r2SCAN run on Ti3VMoC5 (R3m) finished: B_0 = 293 GPa
r2SCAN run on rhombohedral Ga3Rh5O12 (R3, No. 146) finished: B_0 = 240 GPa
r2SCAN run on cubic MgNi2Pb (Fm-3m, No. 225) finished: B_0 = 113 GPa
r2SCAN+U run on tetragonal PbVO3 (I4/m, No. 87) finished: B_0 = 72 GPa
r2SCAN+rVV10 run on tetragonal KMgSb (P4/nmm, No. 129) finished: B_0 = 27 GPa
r2SCAN run on trigonal LaCoTeO6 (P312, No. 149) finished: B_0 = 155 GPa
r2SCAN run on rock-salt ScS (Fm-3m, No. 225) finished: B_0 = 107 GPa
r2SCAN+rVV10 run on AgBiTe2 (R-3m) finished: B_0 = 56 GPa
r2SCAN run on cubic CsAuSi2Br6 (Pa-3, No. 205) finished: B_0 = 8 GPa
r2SCAN+U run on MgTaV2O6 (P1) finished: B_0 = 189 GPa
r2SCAN run on rhombohedral CoAlO3 (R3c, No. 161) finished: B_0 = 265 GPa
r2SCAN+D4 run on rhombohedral TaW6 (R-3m, No. 166) finished: B_0 = 308 GPa
r2SCAN run on GaAl3Se6 (P6) finished: B_0 = 10 GPa
r2SCAN run on tetragonal Li5RhN4 (P4/m, No. 83) finished: B_0 = 104 GPa
r2SCAN run on LiBaGa3N4 (P2/m) finished: B_0 = 118 GPa
r2SCAN run on Ag2MgSnTe4 (I-4) finished: B_0 = 40 GPa
r2SCAN+U run on orthorhombic Ba2CuTeO6 (Cmc21, No. 36) finished: B_0 = 94 GPa
r2SCAN run on monoclinic PbTiWO6 (P21/c, No. 14) finished: B_0 = 116 GPa
r2SCAN+U run on KNiO2 (Pbca) finished: B_0 = 63 GPa
r2SCAN+rVV10 run on monoclinic NaAgIn2Se4 (P2/m, No. 10) finished: B_0 = 55 GPa
r2SCAN+rVV10 run on Cs3AlBi2 (P21/c) finished: B_0 = 11 GPa
r2SCAN+rVV10 run on rhombohedral MgGaTeI2 (R3m, No. 160) finished: B_0 = 21 GPa
r2SCAN run on orthorhombic Zn2TaN3 (Imm2, No. 44) finished: B_0 = 161 GPa
r2SCAN run on monoclinic LiMn3Ge2Te6 (C2/m, No. 12) finished: B_0 = 48 GPa
r2SCAN run on orthorhombic FePd3 (Pmmn, No. 59) finished: B_0 = 184 GPa; vs measured: FePd3 (atomically ordered cubic (Cu3Au type), Pm-3m): bulk modulus 188 GPa (single crystal, high-pressure single-crystal neutron diffraction)
r2SCAN+rVV10 run on BeSeO4 (C2221) finished: B_0 = 34 GPa
r2SCAN+rVV10 run on tetragonal Mg3HgPo4 (I-42m, No. 121) finished: B_0 = 34 GPa
r2SCAN+rVV10 run on orthorhombic K2Se3 (Immm, No. 71) finished: B_0 = 30 GPa
r2SCAN run on tetragonal CdAu2SiS4 (P-4, No. 81) finished: B_0 = 9 GPa
r2SCAN run on trigonal Ti6ON (P-31c, No. 163) finished: B_0 = 165 GPa
r2SCAN run on cubic Hg2Nb2O7 (Fd-3m, No. 227) finished: B_0 = 168 GPa
r2SCAN+rVV10 run on hexagonal NaNbTe2 (P63/mmc, No. 194) finished: B_0 = 52 GPa